rock-salt GeTe by HSE06 hybrid DFT => bulk modulus in HSE06 55 GPa, shear modulus in HSE06 48 GPa, Young's modulus in HSE06 111 GPa; vs experiment: GeTe (R3m): bulk modulus = 35 GPa (synchrotron powder XRD in a diamond anvil cell), shear modulus = 23.4 GPa (ultrasonic pulse-echo time of flight), Young's modulus = 50.9 GPa (resonant ultrasound spectroscopy at room temperature)